First-principles data

According to DFT (PBE), TiSi2C3 in I-4m2 (+1% biaxial strain in the (001) plane) has a V/N of 11.6 Å3/atom.

At the DFT (PBE) level, Ti2Ag in I4/mmm shows a V/N of 17.3 Å3/atom.

In the lab, LiHg (Pm-3m) shows a volume of 17.76 Å³/atom (diffraction). According to PBE+D3, CsCl-type LiHg in Pm-3m has a V/N of 17.8 Å3/atom.

Experiment gives ScCu (Pm-3m) a volume of 17.26 Å³/atom (diffraction). At the rVV10 level, CsCl-type ScCu shows a V/N of 17.4 Å3/atom.

Measurements on BAs (F-43m) at ambient pressure find a volume of 13.63 Å³/atom (diffraction). According to DFT (PBE), cubic BAs (at 4 GPa) has a V/N of 13.6 Å3/atom.

Experimentally, Ag (Fm-3m) has a volume of 17.05 Å³/atom (293 K, diffraction). According to DFT (PBE), 3C-Ag has a V/N of 17.8 Å3/atom.

According to GFN1-xTB (tight binding), AlB3N4 in P-4m2 (-2.25% biaxial strain in the (100) plane) has a V/N of 6.9 Å3/atom.

In experiments on GeO2 (P42/mnm), the volume is 9.23 Å³/atom (diffraction). At the DFT (PBEsol) level, rutile GeO2 shows a V/N of 9.4 Å3/atom.

According to DFT-LDA, LiRhIn2 in Fm-3m has a V/N of 15.9 Å3/atom.

Measurements on Rb2S (Fm-3m) at ambient pressure find a volume of 37.31 Å³/atom (diffraction). At the DFT-LDA level, antifluorite Rb2S in Fm-3m (at 2 GPa) shows a V/N of 32.9 Å3/atom.

Experiment gives unstrained CdTe (F-43m) a volume of 34.01 Å³/atom (diffraction). At the r²SCAN+D4 level, cubic CdTe (-1% biaxial strain in the (110) plane) shows a V/N of 34.4 Å3/atom.

According to r2SCAN meta-GGA, Li2CAs2 in I4/mmm has a V/N of 27.0 Å3/atom.

In the lab, unstrained LiBGeO4 (I-4) shows a volume of 9.99 Å³/atom (diffraction). At the PET-OMat-S (machine-learned potential) level, LiBGeO4 in I-4 (+0.8% biaxial strain in the (001) plane) shows a V/N of 10.4 Å3/atom.

As measured, ScPt2Sn (Fm-3m) has a volume of 17.28 Å³/atom (diffraction). At the r2SCAN meta-GGA level, L21 ScPt2Sn shows a V/N of 17.8 Å3/atom.

At the PET-OMat-S (machine-learned potential) level, NaZnGe in P4/nmm shows a V/N of 21.1 Å3/atom.

At the DFT (PBEsol) level, InAl2PAs2 in P3m1 (-2.25% uniaxial strain along [1-100]) shows a V/N of 23.4 Å3/atom.